{"compound": "Fe2O12Sb3V", "space_group": "No. 109", "method": "r²SCAN+U", "net spin moment [Bohr magnetons per atom]": 0.00}
{"compound": "K2O", "space_group": "No. 141", "method": "HSE", "net spin moment [Bohr magnetons per atom]": 0.00}
{"compound": "CaBr2·2H2O", "space_group": "No. 12", "method": "r²SCAN+D3", "net spin moment [Bohr magnetons per atom]": 0.00}
{"compound": "LaPtSi", "space_group": "No. 194", "method": "r²SCAN", "net spin moment [Bohr magnetons per atom]": 0.00}
{"compound": "Li2SnSiS4", "space_group": "Cm", "method": "r²SCAN+rVV10", "net spin moment [Bohr magnetons per atom]": 0.00}
{"compound": "Sr3MnO4", "space_group": "Fmmm", "method": "r²SCAN+U", "net spin moment [Bohr magnetons per atom]": 0.00}
{"compound": "CoF4Rb", "space_group": "No. 39", "method": "r²SCAN+U", "net spin moment [Bohr magnetons per atom]": 0.00}
{"compound": "Ce2Fe8Mn9", "space_group": "No. 166", "method": "r²SCAN", "net spin moment [Bohr magnetons per atom]": 0.19}
{"compound": "Mg2ZrCl2F6", "space_group": "C2/m", "method": "r²SCAN", "net spin moment [Bohr magnetons per atom]": 0.00}
{"compound": "MgNi2Sn", "space_group": "No. 225", "method": "r²SCAN", "net spin moment [Bohr magnetons per atom]": 0.00}
{"compound": "Th3Re5Si5", "space_group": "Amm2", "method": "r²SCAN", "net spin moment [Bohr magnetons per atom]": 0.00}
{"compound": "Si", "space_group": "P6122", "method": "LAK", "net spin moment [Bohr magnetons per atom]": 0.00}
{"compound": "Ga4Ir2Li", "space_group": "No. 123", "method": "r²SCAN", "net spin moment [Bohr magnetons per atom]": 0.00}
{"compound": "cubic spinel CdCr2O4", "method": "GGA-PBE", "net spin moment [Bohr magnetons per atom]": 0.00}
{"compound": "Fe4Li2MoO8", "space_group": "No. 12", "method": "r²SCAN+U", "net spin moment [Bohr magnetons per atom]": 1.07}
{"compound": "Hf3Sn", "space_group": "Pm-3m", "method": "r²SCAN", "net spin moment [Bohr magnetons per atom]": 0.00}
{"compound": "CdO2Sr", "space_group": "No. 166", "method": "r²SCANh", "net spin moment [Bohr magnetons per atom]": 0.00}
{"compound": "Fe4LuSi2", "space_group": "No. 136", "method": "r²SCAN", "net spin moment [Bohr magnetons per atom]": 1.33}
{"compound": "AgCl5Ga", "space_group": "No. 2", "method": "r²SCAN+rVV10", "net spin moment [Bohr magnetons per atom]": 0.00}
{"compound": "CuFeO2", "space_group": "No. 33", "method": "r²SCAN", "net spin moment [Bohr magnetons per atom]": 0.00, "measured": "CuFeO2 (delafossite, rhombohedral, R-3m): saturation moment per atom 1.25 μB (powder, in a saturating field, 8 K, pulsed-field magnetization)"}
{"compound": "O6Pb2TcTi", "space_group": "No. 30", "method": "r²SCAN+U", "net spin moment [Bohr magnetons per atom]": 0.00}
{"compound": "half-Heusler TiRuSb", "space_group": "F-43m", "method": "r²SCAN", "net spin moment [Bohr magnetons per atom]": 0.28}
{"compound": "OsSiTi6", "space_group": "No. 200", "method": "r²SCAN", "net spin moment [Bohr magnetons per atom]": 0.50}
{"compound": "HgBeCrF4", "space_group": "P4/n", "method": "r²SCAN+U", "net spin moment [Bohr magnetons per atom]": 0.00}